Calculated properties

| crystal | symmetry | system | functional | remark | result | measured |
|---|---|---|---|---|---|---|
| SrCuYSe₃ | P2₁/m | - | revPBE0 | - | calculated lowest direct bandgap 2.247 eV | - |
| PtPdTe₄ | P-3m1 | - | PET-OMat-S (machine-learned potential) | - | elastic stiffness constant C44 23.15 GPa; polycrystalline Poisson's ratio ν (Hill average) 0.291; polycrystalline longitudinal sound velocity 3.182 km s⁻¹; vt (polycrystal) 1.728 km s⁻¹; Debye temperature ΘD from the average sound velocity 194.4 K | - |
| KScSe₂ | P-3m1 | - | r2SCAN+D3(BJ) | without LO-TO splitting | highest Γ-point phonon frequency 293 cm^-1 | - |
| NaCd2GaSe4 | Pmn21 | - | r2SCAN | - | electron band mass 0.16 m_e | - |
| MoRh₅ | P-62m | - | AM05 | - | density of states N(E) averaged over approximately EF ± 0.2 eV 1.142 states/eV per atom | - |
| γ-WO₃ | - | +1% uniaxial strain along [010] | r2SCAN | doubtful: the cell isn't fully relaxed; without LO-TO splitting | highest Γ-point phonon frequency 1075 cm^-1 | - |
| CaCuO₂ | P4/mmm | -0.8% biaxial strain in the (110) plane | optB86b-vdW | - | density of states N(E) averaged over approximately EF ± 0.2 eV 0.179 states/eV per atom; mean Fermi speed 6.598 10⁵ m/s; strain energy 1.429 meV/atom; mean in-plane stress (negative in compression) -2.224 GPa | - |
| Mg₂Cd₃HgSe₆ | P3m1 | - | AM05 | - | electron band mass 0.07 m_e | - |
| orthorhombic GeSe | - | - | rVV10 | - | volume 25.0 Å^3/atom | volume = 22.57 Å³/atom (diffraction) |
| BeMgCd₂Se₄ | P-42m | - | AM05 | - | electron band mass 0.14 m_e | - |
| Al₃PAsSb | Cm | - | HSE06 | - | calculated band gap 1.50 eV | - |
| Na2CuAsSe4 | I-42m | - | HISS | - | calculated lowest direct bandgap 1.677 eV; hole conductivity effective mass (directional harmonic mean) 1.260 m_e | - |
| lithium niobate-type ZnGeO₃ | - | - | r2SCAN | - | mass per unit volume 6.482 g cm⁻³; mean nearest-neighbour (NN) spacing 1.897 Å; lattice parameter a 5.026 Å; c lattice constant 13.07 Å; minimum pair distance r_min around Zn sites 1.978 Å | - |
| NiAgGaAl | F-43m | on the lattice of NiCuGaAl | r2SCAN+rVV10 | - | density of states N(E) averaged over approximately EF ± 0.2 eV 0.204 states/eV per atom; mean Fermi speed 11.68 10⁵ m/s; max. atomic spin moment ms 0.000 Bohr magnetons | - |
| AlGaTe₃ | Cmc2₁ | - | BEEF-vdW | - | volume 31.8 Å^3/atom | - |
| Na₂HgS₂ | I4/mmm | on the lattice of Na2HgSe2 | PBEsol | - | minimum optical phonon frequency ω_min at the Γ point (imaginary modes negative) 35.79 cm^-1; orientationally averaged electronic relative permittivity εr,∞ 3.777; orientationally averaged refractive index in the long-wavelength limit 1.944; birefringence (ne − no) 0.434 | - |